Calculated properties

We ran PBEsol on V2H (C222) (on the lattice of Ta2H) and found that its electrical resistivity at 300 K is 63.1 micro-ohm cm.
We ran PBEsol on Ti3N2 (R3m) (on the lattice of Hf3N2) (remark: doubtful) and found that its electrical resistivity at 300 K is 254.1 micro-ohm cm.
When TiRh₄Zn₂Ge (P4/mmm) is calculated with r²SCAN, the electrical resistivity at 300 K is 12.2 micro-ohm cm.
We ran PBEsol on L12 TiPd₃ and found that its electrical resistivity at 300 K is 11.6 micro-ohm cm.
We ran PBEsol on Pd ((111) in-plane biaxial strain of +1.5%, no out-of-plane cell relaxation) and found that its electrical resistivity at 300 K is 9.1 micro-ohm cm. When unstrained Pd (Fm-3m) is measured, the resistivity is 10.8 μΩ cm (bulk value).
We ran r²SCAN on Ca2Al2In (Immm) and found that its electrical resistivity at 300 K is 28.1 micro-ohm cm.
When Zr₆C₂B (P3̄1m) is calculated with PBEsol, the electrical resistivity at 300 K is 37.1 micro-ohm cm.
We ran r²SCAN on RhCu₂Al (P4/mmm) and found that its electrical resistivity at 300 K is 10.4 micro-ohm cm.
We ran r²SCAN on Nb5In (P4/mmm) and found that its electrical resistivity at 300 K is 29.0 micro-ohm cm.
When Cu₇In (Fm3̄m) is calculated with r²SCAN, the electrical resistivity at 300 K is 3.9 micro-ohm cm.
When TaGeSi (I4mm) is calculated with r²SCAN, the electrical resistivity at 300 K is 10.0 micro-ohm cm. Measurements on TaGeSi (P6222) find a resistivity of 60 μΩ cm (298 K).
When Ti₃Mo₂Rh (P4/mmm) is calculated with PBEsol, the electrical resistivity at 300 K is 20.7 micro-ohm cm.
We ran r²SCAN on WRh₃ (P6₃/mmc) and found that its electrical resistivity at 300 K is 21.6 micro-ohm cm.
When Lu₃Zr₂N₄ (P3̄m1) (lattice fixed to that of Y₃Zr₂N₄) is calculated with r²SCAN, the electrical resistivity at 300 K is 69.3 micro-ohm cm.
We ran PBEsol on V₂Ru₃Cu (P4/mmm) and found that its electrical resistivity at 300 K is 19.6 micro-ohm cm.
When WNb (Fd3̄m) is calculated with r²SCAN, the electrical resistivity at 300 K is 6.0 micro-ohm cm.
We ran PBEsol on TaV₂Ge₆ (C222) and found that its electrical resistivity at 300 K is 65.7 micro-ohm cm.
We ran PBEsol on Ca₃Y (Pm3̄m) and found that its electrical resistivity at 300 K is 88.7 micro-ohm cm.
We ran PBEsol on SrZn₂AlSi (Imm2) and found that its electrical resistivity at 300 K is 13.2 micro-ohm cm.
When CoNiCuAl₃ (P3m1) (+0.8% (112̄0) biaxial strain) is calculated with r²SCAN, the electrical resistivity at 300 K is 8.7 micro-ohm cm.
We ran r²SCAN on MoTe2 (Pnnm) (remark: doubtful) and found that its electrical resistivity at 300 K is 53.6 micro-ohm cm. In experiments on MoTe2 (P21/m), the resistivity is 440 μΩ cm (295 K, transport).
We ran PBEsol on Ba₂TiNbO₆ (Fm3̄m) (under 4 GPa pressure) and found that its electrical resistivity at 300 K is 13.6 micro-ohm cm.
When TaZr₂W₂Mo (Amm2) is calculated with PBEsol, the electrical resistivity at 300 K is 26.6 micro-ohm cm.
We ran PBEsol on BaSrAuGa (R3m) (lattice fixed to that of BaSrIrGa) and found that its electrical resistivity at 300 K is 118.2 micro-ohm cm.
When L12 Ag₃In is calculated with PBEsol, the electrical resistivity at 300 K is 5.1 micro-ohm cm.
We ran PBEsol on TaN (Pm3̄m) (lattice fixed to that of WN) (remark: doubtful) and found that its electrical resistivity at 300 K is 98.4 micro-ohm cm. Experimentally, unstrained TaN (phase not stated) has a resistivity of 135 μΩ cm (298 K).
We ran r²SCAN on Mg₂B (P3̄m1) and found that its electrical resistivity at 300 K is 6.2 micro-ohm cm.
When ScSb (P6₃/mmc) (under 2 GPa pressure) is calculated with PBEsol, the electrical resistivity at 300 K is 16.5 micro-ohm cm.
When BaSr₂CaPd (P4/mmm) is calculated with r²SCAN, the electrical resistivity at 300 K is 31.2 micro-ohm cm.
When TiHfN₂ (R3̄m) is calculated with r²SCAN, the electrical resistivity at 300 K is 22.2 micro-ohm cm.
When Ca2Sn2SbP (P4mm) is calculated with r²SCAN, the electrical resistivity at 300 K is 37.2 micro-ohm cm.
When ZrTa2SiC2 (P63mc) (on the lattice of ZrTa2AlC2) is calculated with PBEsol, the electrical resistivity at 300 K is 64.1 micro-ohm cm.